Computed values

rVV10 predicts that ordered Sn₀.₅Ge₀.₅O (P4mm) (under biaxial strain of -1.5% in the (001) plane) has a lattice parameter a of 3.720 Å, a length of lattice vector c of 4.765 Å, a theoretical density of 5.625 g/cm3, an average distance from each atom to its closest neighbor of 2.148 Å, a shortest Sn–X distance (X in the first shell) of 2.236 Å and a distance from Sn to its farthest first-shell neighbor of 2.236 Å. HSE06+D3 predicts that Te₂Se (P6₃mc) has a lattice parameter a of 4.040 Å, a length of lattice vector c of 12.67 Å, a theoretical density of 6.199 g/cm3, an average distance from each atom to its closest neighbor of 2.873 Å, a shortest Te–X distance (X in the first shell) of 2.822 Å and a distance from Te to its farthest first-shell neighbor of 2.977 Å. r²SCAN predicts that Sn2GeSi5 (P3m1) (-0.8% biaxial strain in the (0001) plane) has a lattice parameter a of 4.019 Å, a length of lattice vector c of 13.47 Å, a theoretical density of 3.969 g/cm3, an average distance from each atom to its closest neighbor of 2.447 Å, a shortest Ge–X distance (X in the first shell) of 2.409 Å and a distance from Ge to its farthest first-shell neighbor of 2.449 Å. Measurements on BaSi2 (high-pressure form, EuGe2 type, P-3m1) find a density of 4.26 g/cm³. Measurements on unstrained BaSi2 (P-3m1) find a = 4.047, c = 5.33 Å (diffraction). r²SCAN gives trigonal BaSi₂ (under biaxial strain of -1.5% in the (112̄0) plane) a lattice parameter a of 4.020 Å, a length of lattice vector c of 5.298 Å, a theoretical density of 4.286 g/cm3, an average distance from each atom to its closest neighbor of 2.696 Å, a shortest Si–X distance (X in the first shell) of 2.409 Å and a distance from Si to its farthest first-shell neighbor of 2.432 Å. r²SCAN predicts that MgCdTe2 (Pm) has a lattice parameter a of 7.968 Å, a lattice constant b of 4.675 Å, a length of lattice vector c of 7.992 Å, a theoretical density of 4.617 g/cm3, an average distance from each atom to its closest neighbor of 2.817 Å and a conventional unit-cell parameter β of 108.8 degrees. r²SCAN gives MnCo₄Ga₃ (R3̄m) (under biaxial strain of -2.4% in the (0001) plane) a lattice parameter a of 3.938 Å, a length of lattice vector c of 20.12 Å, a theoretical density of 9.215 g/cm3, an average distance from each atom to its closest neighbor of 2.407 Å, a shortest Mn–X distance (X in the first shell) of 2.432 Å and a distance from Mn to its farthest first-shell neighbor of 2.533 Å. r²SCAN predicts that ordered CdS₀.₂₅Se₀.₅Te₀.₂₅ (Amm2) has a lattice parameter a of 4.367 Å, a lattice constant b of 8.743 Å, a length of lattice vector c of 12.34 Å, a theoretical density of 5.407 g/cm3, an average distance from each atom to its closest neighbor of 2.625 Å and a mean interatomic distance between cadmium and its 4 nearest neighbouring atoms of 2.678 Å. As measured, unstrained FeIr3 (chengdeite, Pm-3m) has a density of 19.3 g/cm³ (X-ray density). PBEsol predicts that FeIr3 (P4/mmm) (+2.4% biaxial strain in the (110) plane) has a lattice parameter a of 3.793 Å, a length of lattice vector c of 3.853 Å, a theoretical density of 18.96 g/cm3, an average distance from each atom to its closest neighbor of 2.634 Å, a shortest Fe–X distance (X in the first shell) of 2.634 Å and a distance from Fe to its farthest first-shell neighbor of 2.729 Å. r²SCAN gives NaH₃N₃C₃O₃Cl (R3m) (under biaxial strain of -2.25% in the (0001) plane) a lattice parameter a of 7.879 Å, a length of lattice vector c of 10.31 Å, a theoretical density of 1.686 g/cm3, an average distance from each atom to its closest neighbor of 1.275 Å, a shortest N–X distance (X in the first shell) of 1.029 Å and a distance from N to its farthest first-shell neighbor of 1.029 Å. As measured, MgSiO3 (enstatite, Pbca) has a density of 3.19 g/cm³ (initial density before shock). r²SCAN gives MgSiO₃ post-perovskite a lattice parameter a of 2.684 Å, a lattice constant b of 9.080 Å, a length of lattice vector c of 6.650 Å, a theoretical density of 4.114 g/cm3, an average distance from each atom to its closest neighbor of 1.843 Å and a shortest Mg–X distance (X in the first shell) of 2.026 Å. r²SCAN gives CaMg₇O₈ (P3m1) a lattice parameter a of 6.728 Å, a length of lattice vector c of 5.063 Å, a theoretical density of 2.829 g/cm3 and an average distance from each atom to its closest neighbor of 1.984 Å. r²SCAN predicts that PbZn₃TeSSe₂ (Cm) has a lattice parameter a of 8.116 Å, a lattice constant b of 8.521 Å, a length of lattice vector c of 6.028 Å, a theoretical density of 5.793 g/cm3, an average distance from each atom to its closest neighbor of 2.499 Å and a conventional unit-cell parameter β of 97.52 degrees.